Calculated properties

L12 CoPd₃, pressure: 4 GPa | WC | magnetic moment 0.8 μB/atom [expt.: CoPd3 (phase not stated) at ambient pressure: saturation moment per atom 0.84 μB]
Ga2 N1 P1 [P3m1] | DFT-PBE | density of electronic states g(E) within roughly 0.2 eV on either side of the Fermi level 0.080 states/eV per atom
cubic LaAlO3 [Pm-3m] | AM05 | mean atomic volume 11 Å³ per atom [expt.: volume 11.08 Å³/atom (diffraction)]
Pb1 S4 Sn1 [I-4] | PET-OMAD-S (machine-learned potential) | compression modulus 14 GPa
Pb2Sn2S3Se [R3m], +3.6% shear strain between [0001] and [1-100] | DFT-PBE | avg. NN distance rNN 2.861 Å | shortest Se–neighbor distance in the first coordination shell 2.892 Å | maximum distance from Se to its first-shell neighbors 3.289 Å
ordered PtPdGe₀.₅Si₁.₅ [Pm] | DFT-PBE | theoretical density 10.10 g/cm³ | avg. NN distance rNN 2.451 Å | unit-cell edge length a 5.691 Å | lattice parameter b 3.589 Å | lattice constant c 6.119 Å | conventional unit cell angle β 90.07 °
Mo1 S10 Ti2 W2, sheet | r2SCAN+SOC (remark: doubtful: it includes the strain energy of another functional's geometry) | ΔEf -1.0 eV atom⁻¹
ordered Zr₀.₅Ti₀.₅N [P4/mmm], +3% [001] uniaxial strain | PET-MAD-S 1.6 (machine-learned potential) | wavenumber of the lowest-lying optical phonon at the Brillouin zone centre (negative if imaginary) 163.8 cm^-1